Calculated properties

Compound	Space group	Case	Method	Remark	Result	measured
AgCu2Al	P-6m2	-	EAM (force field)	-	bulk modulus 105 GPa	-
MgCd2TeSe2	C2/m	-	r2SCAN	-	density of states within about 0.4 eV of the Fermi level 0.096 states/eV per atom; highest zone-centre vibration of the computed cell 231.1 cm⁻¹	-
CuBC4N4	P-43m	-1.2% biaxial strain in the (111) plane	PBEsol	-	static permittivity 3.4	-
Na2BeGeSe3S	P1	-	HSE06	doubtful: it includes the strain energy of another functional's geometry	energy of mixing from Na2BeGeSe4 and Na2BeGeS4 in the I-4 structure 1.166 meV/atom	-
VSe2	R3m	-	HSE06+D3(BJ)	-	calculated band gap 0.57 eV	-
Ge2Sn3S7Se3	P3m1	-	rVV10	without LO-TO splitting	top optical phonon 335 cm⁻¹	-
Ga4SeS3Te2	Cm	-	PBEsol	doubtful	mean electron mass 0.37 electron masses	-
Li2MgSnSe4	I-4	-	SevenNet-l3i5 (machine-learned potential)	without LO-TO splitting	top optical phonon 320 cm⁻¹	-
Al4PAs3	Pmm2	-3% uniaxial strain along [001]	PET-MAD-S 1.6 (machine-learned potential)	-	mean lattice thermal conductivity at 300 K 57.73 W/(m K); mean lattice thermal conductivity at 300 K with a single isotope of each element 57.73 W/(m K)	-
Pd2InGa	P4/mmm	-	r2SCAN	-	energy of formation -0.57 eV per atom	-
NiHf	P21/m	-	RPA@r2SCAN	doubtful: it includes the strain energy of another functional's geometry	energy of formation -0.45 eV per atom	NiHf (Cmcm): formation enthalpy = -96.7 kJ/mol (by direct synthesis calorimetry)
CaYIr2Rh2	Imm2	-	PBEsol	-	longitudinal speed of sound in a polycrystal 4.912 km/s; transverse speed of sound in a polycrystal 2.517 km/s; elastic Debye temperature 324.4 K	-
Zn5S2Te3	I-4m2	-	LDA	-	volume 23.5 Å³ per atom	-
AgTeF6	Fm-3m	-	r2SCAN	-	density of states within about 0.2 eV of the Fermi level 0.176 states/eV per atom	-
BaSrCu2S2F2	P4mm	+2.4% shear strain between [110] and [001]	r2SCAN+D4	-	lowest optical phonon at the zone centre (negative if imaginary) 60.33 cm⁻¹; mean electronic relative permittivity 5.022; long-wavelength refractive index (mean over directions) 2.241	-
Sc3CuZn3Si2	P-62m	-	PBEsol	-	lowest optical phonon at the zone centre (negative if imaginary) 133.9 cm⁻¹; resistivity from phonons at 300 K (in the basal plane) 29.10 μΩ cm; resistivity from phonons at 300 K (along c) 18.91 μΩ cm; electron-phonon coupling constant λ 0.153; electrons' mean free path at 300 K 12.16 nm	-
In2Al2P3As	P-4m2	-	DD-r2SCANH	-	calculated band gap 2.14 eV	-
VTaCN	P31m	-	r2SCAN	-	energy of formation -0.73 eV per atom	-
Li4Ag4Se3S	Cm	-	r2SCAN	-	calculated band gap 1.12 eV	-
orthorhombic tridymite (SiO2)	C2221	at 1.5 GPa	PBEsol	without LO-TO splitting	top optical phonon 1240 cm⁻¹	SiO2 (P42/mnm) at ambient pressure: highest zone-centre phonon = 966.2 cm⁻¹ (Raman)
Cd4SeTe3	Pm	-1.5% biaxial strain in the (001) plane	r2SCAN	-	volume 33.1 Å³ per atom	-
Cs5HF4	C2/m	-	HSE06	-	calculated band gap 4.69 eV	-
Ta2CO	P4/mmm	-	r2SCAN-L	-	density of states within about 0.2 eV of the Fermi level 0.496 states/eV per atom; mean Fermi velocity 6.100 10⁵ m/s	-
CuV2Te4	C2/m	-	HSE12	-	net moment 0.53 μB per atom	-